Computed values

GGA-PBE gives ordered Ba0.5Sr0.5Zr0.5Ti0.5O3 in Pmmm a formation energy of -3.2 eV per atom. PW91 predicts that the rock-salt thallium bromide (110) surface (18.6 Å slab) has an E_vac − E_VBM of 5.2 eV. PBE+D3(BJ) gives MgCa3Cl8 in C2/m a low-frequency dielectric constant of 6. MACE-MPA-0+D3(BJ) (machine-learned potential) predicts that AlInO3 in R3c has a modulus of rigidity (Hill average) of 95.71 GPa, an E_VRH of 242.5 GPa, an elastic stiffness c11 of 360.6 GPa, an elastic stiffness c12 of 156.6 GPa, an elastic stiffness c13 of 90.46 GPa and an elastic stiffness c33 of 228.6 GPa. GGA-PBE predicts that ordered HfSi0.5Ge0.5O4 in Immm has a mean bond length at the Si site for 6-fold coordination of 1.851 Å. GGA-PBE gives the ordered SrCaSi0.5Ge0.5 (100) surface in Pmn2_1 (9.8 Å slab) a calculated smallest direct gap of 0.284 eV. In experiments on Al (Fm-3m), the mean surface energy is 0.98 J/m². EAM (force field) predicts that the (311) face of aluminum (Al) (3.6 Å slab) has a specific surface energy of 1.1 J m-2. When the (110) surface of GaSb (F-43m) is measured, the electron affinity is 4.06 eV (single crystal, (110) face, photoelectric threshold minus gap). PBE+D3(BJ) predicts that the (110) face of gallium antimonide (GaSb) (6.6 Å slab) has an EA of 4.5 eV. r2SCAN+D4 gives the ordered Mg0.2Zn0.8O (100) surface in C2/m (8.7 Å slab) an electron work function of 4.9 eV. GGA-PBEsol gives a sheet of MgGeTi2O6 a formation energy of -2.6 eV per atom. GGA-PBE gives the point defect V_Ga[0] in CuAu-I-type GaSb0.5As0.5 (32-atom supercell) a mean outward NN displacement Δr around the defect of -0.300 Å and a largest host-atom relaxation distance of 0.468 Å. rev-vdW-DF2 predicts that GeSb2Se2Te2 in R3m has a lowest optical phonon frequency at Γ (imaginary shown as negative) of 41.12 cm^-1. SevenNet-0 (machine-learned potential) gives ordered Sn0.5Ge0.5O2 in Pmmm an incompressibility of 190 GPa. DFT-LDA predicts that Si substituting for Ga in GaInSb2 in P3m1 (11.1% Si) has a cell parameter a of 4.426 Å, a length of lattice vector c of 7.256 Å, an avg. dopant–NN distance (4 neighbors) of 2.645 Å and a relative variation of the volume per atom of 0.249 %. When TiO2 (rutile, P42/mnm) is measured, the mean surface energy is 2.2 J/m² (surface enthalpy). Buckingham (force field) predicts that the (001) surface of TiO2 in Pnma (9.1 Å film) has a specific surface energy of 0.7 J m-2. r²SCAN predicts that the point defect Ge_Ga in Ga2S2Te in I4_1md (sublattice concentration 1/12) has a net spin magnetisation per cell of 1 μB and a largest atomic spin magnetic moment of 0.186 μB. GGA-PBEsol gives the PdSr2O3 (001) surface in Immm (12.7 Å slab) an EA of 2.6 eV. In experiments on LaCu2In (Fm-3m), the volume is 20.04 Å³/atom (diffraction). r²SCAN gives LaCu2In in Fm-3m an atomic volume of 20 Å^3/atom. Measurements on KF (Fm-3m) find a volume of 19.11 Å³/atom (diffraction). SevenNet-l3i5 (machine-learned potential) gives potassium fluoride (KF) in Fm-3m an atomic volume of 20 Å^3/atom. HSE predicts that a 2D sheet of ZnPbO2 in P4mm (4-layer-thick film) has a calculated smallest direct gap of 1.775 eV. GGA-PBE predicts that the rock-salt scandium antimonide (001) surface in Fm-3m (8.8 Å slab) has a mean NN distance of 2.887 Å, a film thickness t from the outermost nuclear positions of 6.102 Å and a minimum nearest-neighbour distance of 2.830 Å. PET-OMat-S (machine-learned potential) gives the ordered Cd0.5Zn0.5 (11-20) surface in P-6m2 (7.3 Å slab) a specific surface energy of 0.5 J m-2. r2SCAN+D3(BJ) gives the point defect O_N (site 4 of 4) in α-silicon nitride (sublattice concentration 1/16) (remark: doubtful: it includes the strain energy of another functional's geometry) a substitution energy E_sub of 1.8 eV. optB86b-vdW predicts that the Ga2La (001) surface in Imma (4.2 Å slab) has an electron work function of 3.1 eV.